- Mg17Zn5Ga2Se24 (Pm): HSEsol cell volume per atom 25.1 A^3/atom
- cobalt(II) selenide (R3m): PBEsol cell volume per atom 14.7 A^3/atom [experiment: CoSe (P63/mmc): volume = 15.12 Å³/atom (diffraction)]
- Ba5Al5Sn (P-6m2), (0001) surface: RPBE E_ads(H) from RPBE -0.13 eV
- LaRhAsO (P4/nmm), (102) surface: RPBE E_ads(H) from RPBE -0.03 eV